Calculated properties

[HLE17] AgHS (space group #39): reciprocal of the direction-averaged inverse hole effective mass = 0.754 m_0
[TASK] UPdSn (space group P63/mmc): electronic density of states near the Fermi level (within about 0.2 eV) = 0.994 states/eV per atom, spin polarisation in the vicinity of the Fermi level = 69.73 %, largest atomic spin magnetic moment = 3.016 μ_B [lab value: UPdSn (antiferromagnetic phase, P63mc): ordered moment 2 μB (for U)]
[PBEsol+SOC] UCuSn (space group #194), +3% equibiaxial strain in (0001), other strain components zero: electronic density of states near the Fermi level (within about 0.2 eV) = 1.584 states/eV per atom, largest atomic spin magnetic moment = 2.251 μ_B, maximum absolute m_orb over all atomic sites = 1.230 μ_B
[HSE06] K2TaNbO6 (space group #8), ε_[001] = -1%, uniaxial: theoretical smallest direct gap = 3.781 eV
[Stillinger-Weber (force field)] Cd2HgZnS4 (space group #1): compression modulus = 66 GPa
[r2SCAN] HfPd4Sn3 (space group #166), lattice fixed to that of HfPd4Al3: theoretical electronic band gap = 0.00 eV
[LDA] Sn3SeTe2 (space group #15), ε_biax = -2.4% in the (001) plane: theoretical electronic band gap = 0.00 eV
[r2SCAN] AgInTeS (space group #24): distance from Te to its farthest first-shell neighbor = 2.811 Å
[TASK] YBiC3N6 (space group Cm): theoretical smallest direct gap = 3.172 eV
[SevenNet-0 (machine-learned potential)] NiAl (space group P213): formation energy per atom = -0.64 eV atom⁻¹ [lab value: NiAl (B2, Pm-3m): formation enthalpy -120 kJ/mol]
[PBEsol] NbCrPt6 (space group #187) (remark: doubtful: two programs disagree under PBEsol): electronic density of states near the Fermi level (within about 0.2 eV) = 0.902 states/eV per atom
[vdW-DF2] Sr3SnSe (space group #221): V/N = 41.6 Å³/atom
[r2SCAN] Rh2Pt3Cu2 (space group #160), pressurized to 4 GPa: electronic density of states near the Fermi level (within about 0.2 eV) = 1.190 states/eV per atom
[r²SCAN+D3(BJ)] C6H2Br2N2O (space group #19), pressurized to 2 GPa: lowest zone-center optical phonon frequency (negative if imaginary) = 22.23 cm^-1
[PET-OMat-S (machine-learned potential)] MoFeIrSi (space group #160): compression modulus = 218 GPa
[r2SCAN] NbRuCoAl (space group #216): formation energy per atom = -0.55 eV atom⁻¹